intermetallic Ag6Al (11-20) surface in R-3, d_slab = 7.6 Å by DFT (PBEsol) => work function 4.28 eV
CuIn5S4Se4 in P-42m, neutral In vacancy (next to 2 S and 2 Se), 28-site supercell by r2SCAN+D3(BJ)-ATM => net spin moment of the cell 3 μB, largest spin moment on one atom 0.413 μB
La2Ni2GeAs in P-6m2, Ce replacing La, substituted fraction x = 1/8 by DFT (PBEsol) => substitution energy 0.16 eV
Ti5Al11 in P4mm, neutral Ti-on-Al antisite (site 1 of 7), 32-atom cell, Ti-rich by optB88-vdW (remark: doubtful: it includes the strain energy of another functional's geometry) => formation energy -0.24 eV
molybdenum(IV) telluride, nanosheet by HSE12+SOC => electron affinity 3.59 eV
Zr6NO2 (001) surface in Pnnm, d_slab = 19.4 Å by DFT (PBEsol) => surface energy 1.91 J/m²
magnesium cadmium telluride (MgCd6Te7) in Cm, Sb replacing Cd (site 3 of 3), substituted fraction x = 1/12 by r2SCAN+D3(BJ) => calculated widest gap near the Fermi level 0.770 eV, calculated gap between filled and empty levels 0.770 eV
intermetallic Ba2LaRh (101) surface in P4/nmm, d_slab = 8.0 Å by r2SCAN+SOC (remark: doubtful: it includes the strain energy of another functional's geometry) => surface energy 0.56 J/m²
hexagonal perovskite Ba5Ta4O15 by hybrid DFT (HSE06) => calculated widest gap near the Fermi level 4.587 eV, calculated gap between filled and empty levels 4.587 eV; vs experiment: band gap 4.5 eV (powder, diffuse reflectance)
intermetallic Fe7Ni3 (100) surface in C2/m, d_slab = 12.6 Å by hybrid DFT (HSE06) => magnetic moment 2.31 μB per atom
SrHI, Se substituting for I in a sheet, 1 in 8 by hybrid DFT (HSE06) => calculated widest gap near the Fermi level 3.147 eV, calculated gap between filled and empty levels 1.574 eV, net spin moment of the cell 1 μB
Pb3CdSSe3, neutral Se-on-S antisite in a sheet, 32-atom cell by DFT (PBEsol) (remark: doubtful) => ionization energy 4.51 eV
3R-ScCuO2, Ta replacing Cu, substituted fraction x = 1/7 by DFT (r2SCAN) => lattice constant a 3.222 Å, lattice constant c 17.20 Å, mean distance from the doped site to its 2 nearest neighbours 1.934 Å, change in volume per atom 1.352 %
Ti6NO2 in P-31m by r2SCAN+D3(BJ) => calculated band gap 0.00 eV
barium iridium phosphide (BaIrP) in P213, neutral Ir vacancy, 48-atom supercell, referenced to the pure elements by DFT (PBEsol) => formation energy 1.43 eV
KNaSmTaO5 (100) surface in P4/nmm, d_slab = 11.3 Å by PET-OMat-S+D3(BJ) (machine-learned potential) => surface energy 1.03 J/m²
intermetallic SrMgPd2 (11-20) surface in R-3m, d_slab = 4.5 Å by r2SCAN+rVV10 (remark: doubtful: it includes the strain energy of another functional's geometry) => surface energy 1.07 J/m²
indium aluminum oxide (InAlO3) in R3c, (11-20) surface plane, d_slab = 10.3 Å by SOGGA (remark: doubtful: it includes the strain energy of another functional's geometry) => surface energy 1.45 J/m²
magnesium yttrium telluride (MgY2Te4) in I41/amd, P replacing Te, substituted fraction x = 1/16 by DFT (r2SCAN) => substitution energy 1.86 eV
intermetallic Mo3Zn in Pm-3n, neutral Mo vacancy, 32-site supercell by DFT (r2SCAN) => mean outward shift of the defect site's first shell of neighbours -0.003 Å, largest shift of a host atom 0.069 Å
intermetallic Ti2Co3Ga (10-10) surface in P-3m1, d_slab = 7.1 Å by DFT (r2SCAN) (remark: doubtful) => mean distance to the nearest neighbour 2.447 Å, distance between the film's outermost nuclei 5.861 Å, shortest distance between two atoms 2.403 Å
Ti3RuZn2, (101) film, about 9 Å thick ({310} on the underlying cubic axes), with Hf for the outermost Ti by WC => work function 3.35 eV
aluminum vanadium oxide (Al2VO5) in Cmcm, (010) surface plane, d_slab = 9.3 Å by hybrid DFT (HSE06) (remark: doubtful: it includes the strain energy of another functional's geometry) => surface energy 1.32 J/m²
intermetallic FeCo5Ni2 (100) surface in I4/mmm, d_slab = 3.5 Å by r2SCAN+rVV10 (remark: doubtful: it includes the strain energy of another functional's geometry) => surface energy 2.70 J/m²
niobium ruthenium aluminum carbide (Nb8RuAl3C4) in Imm2, neutral Nb vacancy (site 2 of 4), 32-atom supercell, referenced to the pure elements by DFT (r2SCAN) => formation energy 3.70 eV
Cd2Zn4S3Se3 in P3m1, neutral Zn-on-Se antisite (site 1 of 3), 48-atom cell, from the pure elements by r2SCAN+D4 (remark: doubtful: it includes the strain energy of another functional's geometry) => formation energy 4.68 eV
titanium disulphide in P63mc, nanosheet, 1 ML by DFT (LDA) (remark: doubtful: it includes the strain energy of another functional's geometry) => formation energy -1.41 eV per atom
intermetallic Ba2Sr2Pd in P4/mmm, neutral Pd vacancy, 30-atom supercell, referenced to the pure elements by hybrid DFT (HSE06) (remark: doubtful: it includes the strain energy of another functional's geometry) => formation energy 1.43 eV
BaAu2Sn in R-3m by r2SCAN+SOC => density of states within about 0.4 eV of the Fermi level 0.441 states/eV per atom
intermetallic HfTi3Al2 in P-3m1 by SOGGA => formation energy -0.31 eV per atom
NaHgPS4 in I-4, (100) surface, 12.7 Å film by PET-OMat-S (machine-learned potential) (remark: doubtful: the cells may differ in a second way, such as a distortion that only some of them made, so their differences needn't come from the stated change) => surface energy 0.08 J/m²
Ga2AlNAs2 in P3m1 by DFT (PBEsol) => density of states within about 0.4 eV of the Fermi level 0.097 states/eV per atom, shear modulus (Hill average) 34.87 GPa, Young's modulus (Hill average) 91.75 GPa, elastic constant C11 120.8 GPa, elastic constant C12 66.18 GPa, elastic constant C13 48.78 GPa